- monoclinic La2C2N4O (C2/c): r²SCAN cell length a 13.52 angstrom, cell length b 6.254 angstrom, lattice parameter c 6.103 angstrom, density 4.973 g/cm³, mean NN distance 1.623 angstrom, lattice angle β of the conventional cell 104.7 deg [measured: a = 13.53, b = 6.25, c = 6.102 Å (single crystal, single-crystal X-ray diffraction, on the paper's own axes)]
- tetragonal ZnBa3P2O (P4/mmm), at 3 GPa: HLE17 hole effective mass mh* harmonically averaged over directions 0.484 m_e
- tetragonal Pd2W3 (I4/mmm), +3% biaxial strain in the (110) plane: GGA-PBEsol mean atomic volume 15.2 Å3/atom
- monoclinic Ni2Au2W (C2/m): MACE-MPA-0 (machine-learned potential) mean atomic volume 14.6 Å3/atom
- thiourea (CH4N2S) phase VI, at 1 GPa: LDA calculated smallest direct gap 3.112 eV
- tetragonal CoLaGe (P4/nmm), no spin: vdW-DF-cx (remark: doubtful: it includes the strain energy of another functional's geometry) ΔE vs. the FM-initialized calculation 19.60 meV per Co atom
- tetragonal AgAsF4 (P4/mmm): GGA-PBEsol extinction coefficient at 193 nm 0.888
- MnTe (P42/mnm): GGA-PBEsol (remark: not the ground state) mean atomic volume 31.9 Å3/atom [measured: MnTe (P63/mmc): volume 25.20 Å³/atom (diffraction)]
- tetragonal Mo2Co4AlTa (P-4m2): r²SCAN mean atomic volume 12.8 Å3/atom
- orthorhombic ZnBa2S3 (Pnma), +0.8% biaxial strain in the (001) plane: optB88-vdW conduction-band effective mass 0.57 m_e
- POBr3 (Pmn21): r²SCAN+D3(BJ) ΔHf -1.01 eV per atom [measured: POBr3 (Pnma): formation enthalpy -458.6 kJ/mol (298.15 K)]
- monoclinic HgPb2S2Cl2 (C2/m), +2% biaxial strain in the (001) plane: SevenNet-l3i5 (machine-learned potential) mean atomic volume 33.5 Å3/atom